DFT results

With DFT-HSE06, we obtain for Sn2Ga2Ca2O9 [Pbcn] a computed Eg of 4.2 eV.
Calculations on CdBiSb [P3m1] with r2SCAN+rVV10 yield an absorption cross section per unit volume of a small sphere in water from 400 to 700 nm of 8.3 μm²/μm³ and an absorption cross section per unit volume of a small sphere in water from 700 to 1350 nm of 1.9 μm²/μm³.
Experimentally, CdO (Fm-3m) has a bulk modulus of 147 GPa (powder, high-pressure X-ray diffraction). Calculations on CdO [P63mc] with DFT-r2SCAN yield an incompressibility of 108 GPa.
With DFT-r2SCAN, we obtain for Zn2AgPd6 [Fmmm] a Drude plasma frequency of 5.97 eV, an RMS Fermi velocity of 7.21 ×10⁵ m/s, a resistivity–mean free path product (ρλ) of 10.8 ×10⁻¹⁶ Ω m², a lowest plasma frequency ωp of 5.90 eV, a maximum plasma frequency of 6.02 eV and a resistivity–mean free path product along the best axis of 10.5 ×10⁻¹⁶ Ω m².
Calculations on Hf3Sc5N8 [R-3m] with DFT-r2SCAN yield a 3d-projected local density of states at the Fermi level per eV per scandium atom of 0.31, a 5d-projected local density of states at the Fermi level per eV per hafnium atom of 0.34 and a 2p-projected local density of states at the Fermi level per eV per nitrogen atom of 0.066.
With r2SCAN+rVV10, we obtain for Ga2BeTe4 [I-4] an E(VB) − E(VB−1) of 0.00 eV.
Calculations on YMgCu4 [F-43m] with DFT-r2SCAN (remark: metallic, and in good metals electrons carry most of the heat) yield a Wiedemann–Franz estimate of κe at room temperature of 55 W/(m·K), a ratio of bulk to shear moduli (K/G) of 2.09, a longitudinal wave velocity of 5.04 km/s, a transverse elastic wave velocity vt of 2.73 km/s, an average elastic wave velocity vm of 3.04 km/s, a TD of 364 K and a minimum lattice thermal conductivity κ_min of 0.95 W/(m·K).
Calculations on TiCaTeO6 [P-31c] with DFT-r2SCAN yield an atomic volume of 13 Å³/atom.